DFT results

According to r²SCAN, rhombohedral BiSrO3 [R3, rhombohedral] has a volumetric mass density of 7.056 g/cm^3, an average nearest-neighbour interatomic distance of 2.203 angstrom, a cell length a of 6.167 angstrom, a c lattice constant of 14.77 angstrom and an average distance from Sr to its 6 nearest neighbors of 2.534 angstrom.
At the r²SCAN level, SrPbSe2 [R-3m] shows a volumetric mass density of 6.183 g/cm^3, an average nearest-neighbour interatomic distance of 3.121 angstrom, a cell length a of 4.410 angstrom, a c lattice constant of 21.66 angstrom and an average Sr-site bond length (6 nearest neighbors) of 3.121 angstrom.
At the r²SCAN level, tetragonal AlAgPd2 [P4/mmm, tetragonal] shows a volumetric mass density of 9.568 g/cm^3, an average nearest-neighbour interatomic distance of 2.647 angstrom, a cell length a of 2.925 angstrom, a c lattice constant of 7.052 angstrom and an average Ag-site bond length (12 nearest neighbors) of 2.893 angstrom.
At the r²SCAN level, HfFe2Pd9 [P-3m1] (remark: not the ground state) shows a volumetric mass density of 11.58 g/cm^3, an average nearest-neighbour interatomic distance of 2.734 angstrom, a cell length a of 5.529 angstrom, a c lattice constant of 6.760 angstrom, an average distance from Fe to its 12 nearest neighbors of 2.757 angstrom and an average distance from Hf to its 12 nearest neighbors of 2.776 angstrom.
At the GGA-PBEsol level, monoclinic Na3H3I2ClBr3 [Cm, monoclinic] shows a volumetric mass density of 2.830 g/cm^3, an average nearest-neighbour interatomic distance of 1.983 angstrom, a cell length a of 7.727 angstrom, a unit cell dimension b of 13.42 angstrom, a c lattice constant of 7.075 angstrom and a β (conventional cell) of 106.1 degrees.
According to r²SCAN, cubic Sc3Ge [Pm-3m, cubic] has a volumetric mass density of 4.216 g/cm^3, an average nearest-neighbour interatomic distance of 3.069 angstrom, a cell length a of 4.340 angstrom and an average Ge-site bond length (12 nearest neighbors) of 3.069 angstrom.
According to r²SCAN, Hf3ScAg4 [I4mm] has a volumetric mass density of 10.81 g/cm^3, an average nearest-neighbour interatomic distance of 2.886 angstrom, a cell length a of 4.858 angstrom, a c lattice constant of 13.17 angstrom and an average Hf-site bond length (14 nearest neighbors) of 3.159 angstrom.
According to r2SCAN+D3(BJ), orthorhombic VMoTa2S8 [Pmm2, orthorhombic] has a volumetric mass density of 5.659 g/cm^3, an average nearest-neighbour interatomic distance of 2.413 angstrom, a cell length a of 3.263 angstrom, a unit cell dimension b of 12.19 angstrom, a c lattice constant of 5.646 angstrom and an average Mo-site bond length (6 nearest neighbors) of 2.420 angstrom.
According to r²SCAN, orthorhombic ZnCoRuY2 [Imm2, orthorhombic] has a volumetric mass density of 7.068 g/cm^3, an average nearest-neighbour interatomic distance of 2.577 angstrom, a cell length a of 4.186 angstrom, a unit cell dimension b of 8.227 angstrom, a c lattice constant of 5.501 angstrom and an average Co-site bond length (10 nearest neighbors) of 2.821 angstrom.
According to r²SCAN, tetragonal ZrCd3 [P4/mmm, tetragonal] has a volumetric mass density of 8.438 g/cm^3, an average nearest-neighbour interatomic distance of 3.048 angstrom, a cell length a of 3.184 angstrom, a c lattice constant of 8.319 angstrom and an average Cd-site bond length (12 nearest neighbors) of 3.097 angstrom. As measured, it has a = 4.415, c = 4.307 Å (diffraction).
According to r²SCAN, tetragonal AuTi7 [P4/mmm, tetragonal] has a volumetric mass density of 6.449 g/cm^3, an average nearest-neighbour interatomic distance of 2.851 angstrom, a cell length a of 5.809 angstrom, a c lattice constant of 4.060 angstrom and an average distance from the Ti site to its first coordination shell of 3.001 angstrom.
At the r²SCAN level, Be3Cd3S5Se [P3m1] shows a volumetric mass density of 4.152 g/cm^3, an average nearest-neighbour interatomic distance of 2.287 angstrom, a cell length a of 3.790 angstrom, a c lattice constant of 19.41 angstrom and an average Be-site bond length (4 nearest neighbors) of 2.250 angstrom.
At the HSE level, orthorhombic RbPS3 [Immm, orthorhombic] shows a volumetric mass density of 2.370 g/cm^3, an average nearest-neighbour interatomic distance of 2.324 angstrom, a cell length a of 7.110 angstrom, a unit cell dimension b of 8.904 angstrom, a c lattice constant of 9.411 angstrom and an average Rb-site bond length (10 nearest neighbors) of 3.680 angstrom. In experiments on it, a = 6.953 Å (single crystal, 223 K, single-crystal X-ray diffraction, on the paper's own axes).
According to r²SCAN, Cs2CaMgF6 [Fm-3m] has a volumetric mass density of 4.518 g/cm^3, an average nearest-neighbour interatomic distance of 2.274 angstrom, a cell length a of 8.676 angstrom and an average Cs-site bond length (12 nearest neighbors) of 3.070 angstrom.
At the r²SCAN level, monoclinic SnSi4Ge2C3 [Cm, monoclinic] shows a volumetric mass density of 4.530 g/cm^3, an average nearest-neighbour interatomic distance of 2.037 angstrom, a cell length a of 17.88 angstrom, a unit cell dimension b of 3.469 angstrom, a c lattice constant of 5.050 angstrom and a β (conventional cell) of 105.3 degrees.
According to r²SCAN, cubic calcium metal [Im-3m, cubic] has a volumetric mass density of 1.532 g/cm^3, an average nearest-neighbour interatomic distance of 3.836 angstrom, a cell length a of 4.430 angstrom and a minimum nearest-neighbour distance for Ca of 3.836 angstrom. When it is measured, the density is 1.483 g/cm³ (bcc, 773 K, X-ray) and a = 4.48 Å (β, bcc, high-temperature phase).